orthorhombic bismuth orthoborate (BiBO3) (Pna21)
functional: r²SCAN
formation energy per atom: -1.9 eV per atom

tetragonal Zr5NbRu4 (P4/mmm)
functional: r²SCAN
L*: 78
CIE 1976 a* coordinate: 2
color parameter b*: 3
metric chroma C*ab: 4

monoclinic YUPu2N4 (P2/m)
functional: r²SCAN
shortest U–N bond length: 2.29 Å
shortest Y–N bond length: 2.42 Å
shortest Pu–N bond length: 2.51 Å

hexagonal close-packed osmium
functional: r²SCAN
shear modulus G: 280 GPa
E-modulus: 691 GPa
Poisson ratio: 0.23
density: 22.5 g/cm³
inverse volume compressibility: 430 GPa
universal elastic anisotropy index: 0.02
lab value: shear modulus 275.2 GPa (single crystal, Hill average of measured single-crystal constants), Young's modulus 675.2 GPa (single crystal, Hill average of measured single-crystal constants), Poisson's ratio 0.25 (hcp, 298 K, annealed), density 22570 kg/m³, or 22.57 g/cm³ (at STP), bulk modulus 395 GPa (hcp)

orthorhombic NaCuHfSe3 (Pnma)
functional: r²SCAN
volume per atom: 22 Å3/atom
lab value: volume 22.00 Å³/atom (diffraction)

trigonal Sr2Au6In (P-3m1)
functional: r²SCAN
Re εr at 633 nm wavelength: -13
ε2 at 633 nm: 16

orthorhombic Ca6MgAu2 (Immm)
functional: r²SCAN
plasma frequency: 2.60 eV
Fermi velocity vF (rms): 3.17 ×10⁵ m/s
λ × ρ0: 25.1 ×10⁻¹⁶ Ω m²
smallest intraband plasma frequency: 2.28 eV
max. plasma freq.: 3.05 eV
product of bulk resistivity and mean free path (ρ0λ) along the optimal axis: 19.5 ×10⁻¹⁶ Ω m²

Cs2Mn3Br8 (C2/m)
functional: r2SCAN+U+rVV10
formation energy per atom: -1.5 eV per atom

tetragonal Ba2CuO4 (I4/mmm)
functional: r²SCAN
average Bader volume of Ba: 22.6 Å3
average Bader volume of Cu: 7.4 Å3
average Bader volume of O: 12.8 Å3

Sr2InSbO6 (Fm-3m)
functional: r²SCAN
average QTAIM charge of Sr: 1.65 e
average QTAIM charge of In: 2.05 e
average QTAIM charge of Sb: 3.12 e
average QTAIM charge of O: -1.41 e

AgInW2O8 (C2/c)
functional: r²SCAN
computed E_gap: 2.2 eV
lab value: AgInW2O8 (phase not stated): band gap 3.12 eV

tetragonal Sr2Pd4In3Bi (P-4m2)
functional: r²SCAN
formation energy per atom: -0.7 eV per atom

monoclinic K2Mn3(AsO4)3 (C2/c)
functional: r2SCAN+U
volume per atom: 13 Å3/atom

ScMgNi10 (Pmmm)
functional: r²SCAN
Sc magnetic moment: -0.12 Bohr magnetons

Ca2VWO6 (C2/m)
functional: r2SCAN+U
3d orbital population per V atom (occupied states): 3.4
occupied V 3d band centre relative to the VBM: -1.72 eV
5d orbital population per W atom (occupied states): 3.1
occupied W 5d band centre relative to the VBM: -6.89 eV
2p orbital population per O atom (occupied states): 5.1
occupied O 2p band centre relative to the VBM: -5.18 eV

Ti2NbMo3 (Imma)
functional: r²SCAN
volume per atom: 16 Å3/atom

CaAuSb (P63/mmc)
functional: r²SCAN
average Bader volume of Ca: 14.7 Å3
average Bader volume of Au: 29.4 Å3
average Bader volume of Sb: 32.7 Å3

monoclinic Ca4Te2SeS (P2/m)
functional: r2SCAN+rVV10
electron density-of-states effective mass: 0.81 m0
conduction-band effective DOS at 300 K: 1.8e+19 per cm³
splitting between the lowest and second-lowest conduction bands: 0.02 eV
effective mass of a hole (m*h): 0.63 m0
hole density-of-states effective mass: 0.87 m0
effective density of states in the valence band at 300 K: 2e+19 per cm³

K2WBr2Cl4 (I4/m)
functional: r2SCAN+U+rVV10
total magnetic moment per atom: 0.0 μB per atom

monoclinic NaCuHfS3 (P21/m)
functional: r²SCAN
computed smallest valence-to-conduction band separation at the same k-point: 0.66 eV
computed band gap including spin-orbit coupling: 0.62 eV
lab value: NaCuHfS3 (Pnma): band gap 1.5 eV (powder, diffuse reflectance)

Ba2Ca2Rh (C2/m)
functional: r2SCAN+rVV10
worst-axis resistivity scaling figure of merit ρ0 × λ: 42.5 ×10⁻¹⁶ Ω m²
transport spin polarisation: -4 %

rhombohedral CsAg2BiCl6 (R3)
functional: r2SCAN + spin-orbit coupling
VB spin splitting: 42 meV
energy separation of the spin-split conduction bands: 25 meV

Ta4SnGeC2 (P-6m2)
functional: r²SCAN
imaginary part of the interband dielectric function at 0.5 eV: 38
imaginary part of the interband dielectric function at 0.75 eV: 56
imaginary part of the interband dielectric function at 1 eV: 43
imaginary part of the interband dielectric function at 1.25 eV: 36
imaginary part of the interband dielectric function at 1.5 eV: 29
imaginary part of the interband dielectric function at 2 eV: 18

orthorhombic Cu5AuGe (Cmmm)
functional: r²SCAN
L*: 84
CIE 1976 a* coordinate: 1
color parameter b*: 12
metric chroma C*ab: 12

Sc2ZrCu (P4/mmm)
functional: r²SCAN
reflectivity for light of wavelength 450 nm: 53 %
reflectivity for light of wavelength 550 nm: 56 %
reflectivity for light of wavelength 633 nm: 53 %
reflectivity for light of wavelength 650 nm: 54 %

tetragonal Fe3RuAl4 (P4/mmm)
functional: r²SCAN
shortest Fe–Al bond length: 2.50 Å
shortest Ru–Al bond length: 2.56 Å

FeCo2Pt9 (P4/mmm)
functional: r²SCAN
modulus of the Fe atomic spin moment with SO coupling: 3.54 Bohr magnetons
modulus of the Co atomic spin moment with SO coupling: 2.28 Bohr magnetons
modulus of the Pt atomic spin moment with SO coupling: 0.33 Bohr magnetons
total spin mag. moment incl. SO coupling: 10.69 μB per formula unit

monoclinic Ac2MgRhO6 (P21/c)
functional: r²SCAN
Rh magnetic moment: 0.52 Bohr magnetons

O'3-sodium nickelate
functional: r2SCAN+U
electron band mass: 1.70 m0

AuSnF (C2)
functional: r²SCAN
imaginary part of the interband dielectric function at 0.5 eV: 21
imaginary part of the interband dielectric function at 0.75 eV: 18
imaginary part of the interband dielectric function at 1 eV: 17
imaginary part of the interband dielectric function at 1.25 eV: 13
imaginary part of the interband dielectric function at 1.5 eV: 15
imaginary part of the interband dielectric function at 2 eV: 16

tetragonal In2CrF4 (I4/mmm)
functional: r2SCAN+U
5s orbital population per In atom (occupied states): 1.8
DOS-weighted average of E − EF over occupied In 5s states: -4.71 eV
5p orbital population per In atom (occupied states): 0.6
DOS-weighted average of E − EF over occupied In 5p states: -6.24 eV
3d orbital population per Cr atom (occupied states): 4.3
DOS-weighted average of E − EF over occupied Cr 3d states: -3.17 eV

tetragonal Sr2Zn3Al4Ge (P-4m2)
functional: r²SCAN
volume per atom: 21 Å3/atom